First-principles data

PBEsol predicts that PtCoFe2 [No. 47] (in the unit cell of Fe2CoNi) has a mean nearest-neighbour distance of 2.362 angstrom and an average of the 12 shortest interatomic distances from the Pt site of 2.519 angstrom.

GLLB-SC gives Ti2ZrPb3O9 [No. 25] (+2% biaxial strain in (001), no Poisson relaxation) a calculated energy gap of 3.70 eV.

PBEsol gives Ni [No. 194] (moments aligned ferromagnetically) a DOS at E_F of 1.793 states/eV per atom, a ⟨v_F⟩ of 2.124 10⁵ m/s, a spin polarisation in the vicinity of the Fermi level of -81.47 % and a largest atomic spin magnetic moment of 0.695 μB. As measured, Ni (Fm-3m) has an ordered moment of 0.62 μB (for Ni, neutron scattering).

PBEsol gives ordered Ag2Ge0.5Si0.5Sb2 [No. 38] a mass density of 7.335 g/cm3, a mean nearest-neighbour distance of 2.643 angstrom, a cell length b of 3.098 angstrom, a c-axis lattice parameter of 11.69 angstrom and an avg. 1NN shell distance (Ag site) of 2.919 angstrom.